Formula, Space group, Case, Theory, Remark, Result, lab value
iron palladium boride FePd3B4, "Pmm2, No. 25", -, TM, -, N(E) within ~0.2 eV of EF 0.330 states/eV per atom; spin polarisation near the Fermi level -26.26 %; largest local magnetic moment (spin contribution) 1.547 μ_B, -
KBaTeF, "P4/nmm, No. 129", -, HSE, -, formation energy per atom -2.34 eV per atom, -
Xe, Im-3m, -, r²SCAN+D3(BJ), -, average electron effective mass 0.41 mₑ, -
LiScZr2O6, R3, -, r²SCAN, -, formation energy per atom -3.54 eV per atom, -
Hf5Co intermetallic, "Cmmm, No. 65", -, HSE12, -, computed Eg 0.00 eV, -
indium gallium aluminum arsenide InGaAlAs3, "P3m1, No. 156", -, GGA-PBEsol, -, B0 64 GPa, -
YBO3, "R-3c, No. 167", -, GGA-PBEsol, -, static dielectric constant 13.5, -
strontium zirconium tantalum oxide Sr2ZrTaO6, "Fm-3m, No. 225", -, MACE-MPA-0 (machine-learned potential), -, formation energy per atom -3.19 eV per atom, -
211 MAX phase Ta2AlC, -, under 15 GPa pressure, HSE, -, mean atomic volume 13.4 Å³ per atom, -
lithium tin lead oxide Li8SnPbO8, "Amm2, No. 38", using the Li8SnGeO8 cell parameters, r²SCAN, -, average electron effective mass 0.62 mₑ, -
CsPbBr3, R-3c, -, HSE, -, formation energy per atom -1.46 eV per atom, -
FeIr4 intermetallic, "C2/m, No. 12", -3% biaxial strain parallel to (001), DFT-LDA, -, computed Eg 0.00 eV, -
RuIrCu3Al5 intermetallic, "Cm, No. 8", -, r²SCAN, -, mean atomic volume 14.1 Å³ per atom, -
alpha-Zn2V2O7, -, under 4.5 GPa pressure, GGA-PBEsol, -, mean atomic volume 11.6 Å³ per atom, Zn2V2O7 (C2/m) at ambient pressure: volume = 12.71 Å³/atom (diffraction)
NiPd4In intermetallic, "Cmmm, No. 65", under 6 GPa pressure, GGA-PBEsol, -, N(E) within ~0.2 eV of EF 0.931 states/eV per atom; spin polarisation near the Fermi level -33.38 %; largest local magnetic moment (spin contribution) 0.381 μ_B, -
NdNb2Al4 intermetallic, "I4/mmm, No. 139", -, PET-OMat-S (machine-learned potential), -, formation energy per atom -0.41 eV per atom, -
yttrium titanium phosphide Y4TiP5, "I4/m, No. 87", -, OFR2, -, N(E) within ~0.2 eV of EF 0.279 states/eV per atom, -
Mn4PAs3, "Pm, No. 6", uniaxially strained by +2.4% along [001], HSE, -, magnetic moment 1.45 μB per atom, -
CuH3NBr, "P21, No. 4", -, OFR2, doubtful, hole eff. mass (directional harmonic avg.) 4.464 mₑ, -
BaCaNb2O6, P4/mmm, -, GGA-PBEsol, -, formation energy per atom -2.94 eV per atom, -
vanadium tin germanide VSnGe, "P3112, No. 151", -, PET-OMat-S (machine-learned potential), without LO-TO splitting, top zone-centre optical mode 246 cm⁻¹, -
Rh2Pt7 intermetallic, "Fmmm, No. 69", -, PET-OMat-S (machine-learned potential), -, Voigt–Reuss–Hill shear modulus 61.28 GPa; VRH Young's modulus 169.1 GPa; polycrystalline Poisson's ratio ν (Hill average) 0.380; polycrystalline longitudinal sound velocity 4.076 km/s; transverse acoustic velocity vT in polycrystalline form 1.796 km/s; Debye temperature from elastic constants 243.3 K, -
palladium telluride PdTe, "F-43m, No. 216", -, GGA-PBEsol, -, formation energy per atom -0.11 eV per atom, PdTe (P63/mmc): formation enthalpy = -9 kcal/mol (298 K)
MnAg2Ga intermetallic, "P4/mmm, No. 123", -, PET-OMat-S (machine-learned potential), -, elastic stiffness coefficient c44 36.57 GPa; frequency of the highest optical mode at Γ in the computed cell 179.9 cm⁻¹; polycrystalline Poisson's ratio ν (Hill average) 0.366, -
CoNi3Cu4 intermetallic, "R3m, No. 160", -, EAM (force field), -, mean atomic volume 11.4 Å³ per atom, -
YTi2N3, I4/mmm, "+2% biaxial strain in the (001) plane, other dimensions held", r²SCAN, -, E(ε) − E(0) 13.92 meV/atom; mean in-plane stress (negative in compression) 9.714 GPa, -
I, "I4/mmm, No. 139", -, HSE06+D3(BJ), -, N(E) within ~0.2 eV of EF 0.370 states/eV per atom; Fermi velocity averaged over the Fermi surface 16.26 10⁵ m/s, -
potassium molybdenum bromide KMoBr6, "R-3m, No. 166", -, MACE-MPA-0 (machine-learned potential), doubtful: it relaxed to a cell whose proportions differ from the given one's by over 8%, elastic stiffness coefficient c11 4.77 GPa; elastic stiffness coefficient c12 7.12 GPa; elastic stiffness coefficient c13 8.34 GPa; elastic stiffness coefficient c33 22.10 GPa; elastic stiffness coefficient c44 3.83 GPa, -
ScPd2Al3 intermetallic, "P6/mmm, No. 191", -, r²SCAN-L, -, computed Eg 0.00 eV, -
Lu5TiZn6 intermetallic, "Immm, No. 71", -, r²SCAN+D3(BJ)-ATM, -, magnetic moment 0.13 μB per atom, -
ruthenium cobalt lead oxide RuCoPbO6, "P312, No. 149", -, r²SCAN, -, formation energy per atom -1.14 eV per atom, -
MgCd3Se3Te, "P3m1, No. 156", -, r²SCAN, -, hole eff. mass (directional harmonic avg.) 0.328 mₑ; Voigt–Reuss–Hill shear modulus 15.06 GPa; VRH Young's modulus 40.88 GPa; elastic stiffness coefficient c11 68.89 GPa; elastic stiffness coefficient c12 39.79 GPa, -